First-principles data

| crystal | symmetry | case | experimental value | method | remark | result |
|---|---|---|---|---|---|---|
| ordered Hf$_{0.75}$Zr$_{0.25}$ | Pmm2, orthorhombic | neutral vacancy on the hafnium sublattice (site 3 of 3), Hf-rich environment, 32 atoms per supercell | - | PBEsol | - | formation energy 2.24 eV |
| W2Mo3N5 | P-6m2 | neutral N vacancy (next to 6 Mo), 40-atom cell | - | PBEsol | - | density of states within about 0.4 eV of the Fermi level 0.492 states/eV per atom |
| Nb$_{2}$Ta$_{2}$Sr$_{2}$Ba$_{3}$O$_{15}$ | P3m1, trigonal | - | - | SevenNet-l3i5+D3(BJ) (machine-learned potential) | - | volume 14.2 Å³ per atom |
| L12 In$_{3}$Sc | - | (111)-oriented surface, 10.3-Å-thick slab | - | r2SCAN | doubtful: it includes the strain energy of another functional's geometry | surface energy 0.59 J/m² |
| HgMg$_{2}$SeTe$_{2}$ | I-4m2, tetragonal | neutral vacancy on the magnesium sublattice, (001) biaxial strain ε = +2.4% (indexed on the ordered crystal's axes), 30 atoms per cell | - | r2SCAN | doubtful: the moment doesn't fit the electron count, so bands are partly filled on this k-mesh | net spin moment of the cell 1.247 μB; largest spin moment on one atom 0.144 μB |
| 1T-PtSe$_{2}$ | P-3m1, trigonal | bismuth dopant on a selenium site, +1.6% (0001) epitaxial strain, dopant fraction 1/18 | - | rSCAN | doubtful: it includes the strain energy of another functional's geometry | substitution energy 0.08 eV |
| ZrMoS4 | Pmmn | - | - | PBE+D3(BJ) | - | formation energy -1.15 eV per atom |
| ordered SiSe$_{0.5}$S$_{1.5}$ | C2, monoclinic | - | - | PBE | - | bulk modulus 23 GPa |
| ZnCu | R-3m, rhombohedral | - | ZnCu (Pm-3m): volume 12.77 Å³/atom (diffraction) | MS2 | - | volume 12.2 Å³ per atom |
| NbSi$_{2}$C$_{3}$ | P3m1, trigonal | (11-20)-oriented surface, 9.4-Å-thick slab | - | RPBE | - | density of states within about 0.2 eV of the Fermi level 0.247 states/eV per atom |
| alpha-cristobalite SiO$_{2}$ | P4$_{1}$2$_{1}$2, tetragonal | boron dopant on a silicon site, 1 out of 8 | - | LDA | - | net spin moment of the cell 1 μB; largest spin moment on one atom 0.187 μB |
| LiCl | P63mc | - | LiCl (Fm-3m): formation enthalpy -408.6 kJ/mol, or -2.117 eV/atom (298 K) | r2SCAN | doubtful: it includes the strain energy of another functional's geometry | formation energy -2.06 eV per atom |
| rutile WO$_{2}$ | - | (110)-oriented surface, 14.0-Å-thick slab | WO2 (P21/c): work function 4.95 eV | PBE | - | work function 5.14 eV |
| NiAs-type NiTe | P63/mmc | (11-20) surface, 7.9 Å film | - | PBE | - | work function 4.56 eV |
| Ru$_{3}$CoNb$_{2}$Ti$_{2}$ | Fmmm, orthorhombic | - | - | PBE | - | net magnetic moment 0.24 μB per atom |
| NbMoN2 | P63/mmc | (11-20) surface, 7.2 Å film | - | PBEsol | - | work function 3.67 eV |
| ZrSiS | P4/nmm, tetragonal | neutral sulfur antisite on the silicon site, 24-atom cell, μ$_{i}$ = μ$_{i}$(pure element) | - | PBEsol | - | formation energy 0.45 eV |
| HfGeO$_{4}$ | Cmmm, orthorhombic | - | - | LDA | - | calculated widest gap near the Fermi level 1.471 eV; calculated gap between filled and empty levels 1.471 eV |
| Sn$_{2}$S$_{2}$TeSe | P3m1, trigonal | neutral vacancy on the selenium sublattice (site 2 of 2), supercell size: 36 atoms | - | PBE+D3(BJ) | - | density of states within about 0.4 eV of the Fermi level 0.281 states/eV per atom |
| C | - | phosphorus at a substitutional site in a sheet, 1 out of 32 | - | HSE03 | - | ionization potential 4.66 eV |
| MgC$_{2}$ | I4/mmm, tetragonal | (001)-oriented surface, 11.3-Å-thick slab | - | PBEsol | doubtful: it includes the strain energy of another functional's geometry | surface energy 1.21 J/m² |
| TiSe | Pnma, orthorhombic | - | - | r2SCAN | - | density of states within about 0.2 eV of the Fermi level 0.491 states/eV per atom |
| AlVLi$_{2}$O$_{4}$ | Pmmn, orthorhombic | (100)-oriented surface, 4.0-Å-thick slab | - | r2SCAN+D3(BJ) | doubtful: it includes the strain energy of another functional's geometry | surface energy 0.91 J/m² |
| GaScO$_{3}$ | R32, rhombohedral | - | - | r2SCAN | - | formation energy -2.93 eV per atom |
| Ta3Mo3N4 | P4mm | - | - | AM05+U | - | density of states within about 0.4 eV of the Fermi level 0.312 states/eV per atom |
| Ga13C2 | R-3m | neutral C vacancy, 30-atom cell | - | MS2 | - | density of states within about 0.4 eV of the Fermi level 0.279 states/eV per atom |
| LaO | Fm-3m | (110) surface, 9.0 Å film | - | PBE+D4 | - | density of states within about 0.2 eV of the Fermi level 0.690 states/eV per atom |
| lonsdaleite Ge | - | (0001)-oriented surface, hydrogen-terminated film, 13.2 Å thick | - | LDA | doubtful: it includes the strain energy of another functional's geometry | surface energy relative to the bulk and H2 molecules 0.268 J/m² |
| ordered In$_{0.5}$Al$_{0.5}$P | Pmc2$_{1}$, orthorhombic | - | - | rVV10 | - | volume 23.6 Å³ per atom |
| B33 TiNi | Cmcm, orthorhombic | - | TiNi (P21/m): volume 13.68 Å³/atom (diffraction) | LDA | - | volume 12.9 Å³ per atom |
| VMoS$_{4}$ | P-6m2, hexagonal | neutral vacancy on the sulfur sublattice (next to 3 V), supercell size: 24 atoms | - | rev-vdW-DF2 | - | mean outward shift of the defect site's first shell of neighbours 0.199 Å; largest shift of a host atom 0.551 Å |
| HfZrBr8 | P2 | S substituting for Br (site 2 of 4), 1 in 32 | - | PBE0@PBE | doubtful | calculated widest gap near the Fermi level 2.313 eV |